DFT results

Task: estimate the HISS result for LaRuSi (space group P4/nmm).
Answer: volume 21.6 Å³/atom
As measured, LaRuSi (P4/nmm) has a volume of 20.92 Å³/atom (diffraction).